First-principles data

PBEsol gives Li2CuPS4 [I-4] (remark: doubtful) a me* of 1.23 mₑ.

HSE06 gives LuTaS4 [C2/c] (+1.5% axial strain in the [001] direction) a lattice constant a of 7.789 Å, a lattice parameter b of 13.33 Å, a c of 6.152 Å, a ρ of 6.334 g/cm3, an avg. NN distance rNN of 2.427 Å and a shortest Lu nearest-neighbour distance of 2.683 Å.

rSCAN predicts that Al3BN2As2 [Cm] (remark: doubtful: it includes the strain energy of another functional's geometry) has a formation energy of -0.7 eV/atom.

In the lab, SiC (3C, F-43m) at ambient pressure shows a smallest direct gap of 5.8 eV (X5v-X1c critical point transition, assigned with band calculation, reflectivity). PBEsol+D3(BJ) predicts that 6H-SiC [P63mc] (at 2.5 GPa) has a calculated lowest direct bandgap of 3.094 eV.

HSE06 gives Mg2CdSnS4 [R3m] a cell volume per atom of 20 Å^3/atom.

PBEsol predicts that ZnGeP2 [Pna21] has a lowest zone-center optical phonon frequency (negative if imaginary) of 71.79 cm⁻¹.

PBEsol gives Sr2RuRhSi2 [P-4m2] (remark: without LO-TO splitting) a highest optical phonon frequency at Γ of 364 cm⁻¹.

PBEsol gives BaCaIn2N2 [Imma] (at the lattice parameters of BaSrIn2N2) an electronic DOS in a window of about ±0.4 eV centered on the Fermi energy of 0.201 states/eV per atom.

r2SCAN predicts that low-pressure Mg3BN3 (+3% axial strain in the [1-100] direction) has a lowest zone-center optical phonon frequency (negative if imaginary) of 50.58 cm⁻¹, an average high-frequency dielectric constant of 3.855 and a static refractive index n(0) averaged over directions of 1.964.

PBEsol predicts that Zn3CdAl4As4O4 [P1] has a longitudinal wave speed cL in a polycrystal of 5.020 km s⁻¹, a speed of sound (shear waves, polycrystal) of 2.453 km s⁻¹ and a Debye temperature from elastic wave velocities of 320.2 K.

GFN1-xTB (tight binding) gives CSi4 [Imm2] a cell volume per atom of 17 Å^3/atom.

PBEsol predicts that LiLaS2 [R-3m] has a stiffness matrix element C13 of 27.41 GPa, a stiffness matrix element C33 of 54.83 GPa, a stiffness matrix element C44 of 19.44 GPa, a Poisson's ratio νH in the Hill approximation of 0.285, a longitudinal wave speed cL in a polycrystal of 4.408 km s⁻¹ and a speed of sound (shear waves, polycrystal) of 2.417 km s⁻¹.

LAK predicts that Ti2V2Pt [I4/mmm] has an electronic DOS in a window of about ±0.2 eV centered on the Fermi energy of 0.974 states/eV per atom.

PBEsol gives Sr5Mg [P4/mmm] a stiffness matrix element C33 of 15.54 GPa, a stiffness matrix element C44 of 12.37 GPa, a Drude plasma energy ħω_p averaged over directions of 2.152 eV, an in-plane Drude plasma frequency of 2.349 eV, a ⟨ρλ⟩ (orientational average) of 31.67 10⁻¹⁶ Ω m² and a ρλ figure of merit for basal-plane transport of 28.06 10⁻¹⁶ Ω m².

PET-OMAD-S (machine-learned potential) gives Ti2TaMo3 [Cmmm] (remark: without LO-TO splitting) a highest optical phonon frequency at Γ of 270 cm⁻¹.

PBEsol gives Mg2Ge4Te2SSe3 [Cm] a harmonic mean of the directional hole effective masses of 0.661 mₑ, an isotropic shear modulus μ (Hill approximation) of 25.23 GPa, a VRH-averaged elastic modulus E of 63.69 GPa, a max. Γ phonon freq. (computed cell) of 256.1 cm⁻¹, a Poisson's ratio νH in the Hill approximation of 0.262 and a longitudinal wave speed cL in a polycrystal of 3.852 km s⁻¹.

HSE06 gives Sc2ZrSe4 [Cmmm] (remark: doubtful: it includes the strain energy of another functional's geometry) a formation energy of -1.8 eV/atom.

PBEsol gives Hf4PdCu [P4/mmm] a cell volume per atom of 18 Å^3/atom.

LDA gives PbSi3CGe3 [Amm2] (remark: without LO-TO splitting) a highest optical phonon frequency at Γ of 645 cm⁻¹.

Experimentally, unstrained CaF2 (Fm-3m) has a smallest direct gap of 12.1 eV (far-UV reflectance). LDA predicts that fluorite CaF2 (uniaxially strained by -2.25% along [111], zero transverse strain) has a calculated lowest direct bandgap of 7.764 eV.

Experiment gives KNi2Se2 (I4/mmm) at ambient pressure a resistivity of 350 μΩ cm (polycrystal, 295 K). r2SCAN gives KNi2Se2 [I4/mmm] (at 12 GPa) a bulk resistivity at room temperature of 99 uOhm cm.

HSE06 gives Fe2CoPtNi2 [P4mm] (-0.8% biaxial strain in the (110) plane) (remark: doubtful: it relaxed to a cell whose proportions differ from the given one's by over 8%) a total magnetic moment per atom of 1.8 μB per atom.

PBEsol+D3(BJ) gives GaAl3P2Bi2 [R3m] ((0001)-plane biaxial strain: -1.5%) a cell volume per atom of 24 Å^3/atom.

r2SCAN predicts that Cd3ZnTe4 [Pmm2] has a formation energy of -0.6 eV/atom.